Simulation summary

[r²SCAN+rVV10] perovskite VYO3 (001) surface (Pnma, No. 62): surface energy per unit area = 1.87 J m⁻²
[r²SCAN] In3CuSr2 (Cm, No. 8): volume per atom = 27.4 Å³/atom
[r²SCAN] B2 AuZn (Pm-3m): bulk modulus B0 = 137 GPa [expt.: bulk modulus = 138.4 GPa (single crystal, from measured elastic constants)]
[r²SCAN] YMn4Al8 (I4/mmm): bulk modulus B0 = 96 GPa
[PBEsol+U+V] V2ScO6 (Cm, No. 8), element: V: mean U_LR = 6.53 eV, mean extended Hubbard parameter V for metal–ligand pairs (linear response) = 1.37 eV, d-orbital contribution to the valence band maximum from PBEsol+U+V = 45 %
[r²SCAN+U] Mn3Ni2O8 (C2/m, No. 12): mass density = 5.26 g/cc, decomposition energy (negative if stable) = 29 meV/atom
[r²SCAN] Cr8MnZn3Se16 (R3m, No. 160): mass density = 5.43 g/cc, decomposition energy (negative if stable) = 0 meV/atom, E_coh per atom = 3.59 eV/atom
[r²SCAN] rock-salt YSe (Fm-3m, No. 225): mass density = 5.85 g/cc, decomposition energy (negative if stable) = -28 meV/atom, N(EF) = 0.49 per eV per atom
[r²SCAN, under hydrostatic pressure] BeZnSi2N4 (Pc, No. 7): bulk modulus under hydrostatic pressure = 221 GPa
[r²SCAN] NaSr3RuO6 (R-3c): bulk modulus B0 = 104 GPa
[r²SCAN] NiNdC (P42/mmc, No. 131) (remark: 4f moments left out): magnetic moment per atom = 0.00 μB/atom
[r²SCAN] InNbHfC (P63mc, No. 186): ΔEf = -0.68 eV/atom
[r²SCAN+DMFT at 600 K with J = 0 eV and a fixed double counting] Nb3AlC2 (P63/mmc), j: 0.0, double counting: fixed, bands: r2scan, kelvin: 600: magnetic-ion share of the DMFT DOS at the gap edge where that share is smaller (0 if gapless or if a wide band sets the gap) = 0.00 %
[r²SCAN] Ta2HfB6 (P6/mmm, No. 191): ΔEf = -0.82 eV/atom
[r²SCAN] Co2Mg3Dy4 (P2/m, No. 10): mass density = 6.51 g/cc, decomposition energy (negative if stable) = 0 meV/atom, N(EF) = 0.66 per eV per atom
[r²SCAN+DMFT at 600 K with a fixed double counting, paramagnetic] Ni2Co3Y (P6/mmm, No. 191): band gap of the paramagnetic state from DMFT = 0.0 eV, maximum root-mean-square z component of the instantaneous local moment in DMFT = 1.52 Bohr magnetons, largest screened local moment along one axis from paramagnetic DMFT = 0.50 Bohr magnetons
[r²SCAN] NbKS2 (P63/mmc, No. 194): rigidity modulus = 49 GPa, Young modulus = 122 GPa
[r²SCAN] chalcopyrite ZnGeSb2 (213) surface (remark: may be polar): surface energy per unit area = 0.65 J m⁻²
[r²SCAN] Ti3ScN4 (C2/m, No. 12): ΔEf = -1.97 eV/atom
[HSE06] SrSi6N8 (Imm2, No. 44): calculated band gap = 4.45 eV [expt.: band gap = 3.6 eV (powder, diffuse reflectance edge)]
[r²SCANh] ZnAsP (I212121, No. 24): ΔEf = -0.18 eV/atom
[r²SCAN+rVV10] Ga2TeS2 (I41md, No. 109): bulk modulus B0 = 33 GPa
[r²SCAN+rVV10] Y3SiTe2 (Immm): calculated band gap = 0.00 eV
[PBEsol+DMFT at 600 K with a fixed double counting] Al4FeMn3 (I4/mmm, No. 139), double counting: fixed, bands: pbesol, kelvin: 600: magnetic-ion share of the DMFT DOS at the gap edge where that share is smaller (0 if gapless or if a wide band sets the gap) = 0.00 %, site-averaged persistent magnetic moment μ_Mn in DMFT = 2.64 Bohr magnetons
[r²SCAN] SrCa3Hf4O12 (Pm): ΔEf = -3.65 eV/atom
[r²SCAN+U] Fe9O10 (P-1): rigidity modulus = 65 GPa, Young modulus = 172 GPa
[derived from r²SCAN and from the RPA on the volume (on r²SCAN's orbitals)] Ga4Ag8Sr (I4/mmm, No. 139): relative shrinkage in the random-phase approximation (RPA) = 0.9 %
[r²SCANh] FeAsS (P21/c, No. 14): calculated minimum direct energy gap = 1.65 eV, calculated band gap including spin-orbit coupling = 1.37 eV, mass density = 6.41 g/cc, decomposition energy (negative if stable) = 196 meV/atom [expt.: band gap = 0.78 eV, density = 6.1 g/cm³ (arsenopyrite, 298 K)]
[diffusion Monte Carlo on cohesion (with LDA's fixed nodes)] Al2MgTe2S2 (R-3m, No. 166): cohesive energy E_coh from diffusion quantum Monte Carlo = 3.90 eV/atom
[a photovoltaic cell's simulation (drift-diffusion, with HSE06's gap and AMSET on r²SCAN's bands)] hexagonal GaInO3: η_cell under lamp irradiation = 0 %
[r²SCAN+rVV10] Al2SnGeS6 (Fdd2), (110) surface: surface energy per unit area = 0.57 J m⁻²
[r²SCAN] Cs2PBr5 (I4mm, No. 107): bulk modulus B0 = 10 GPa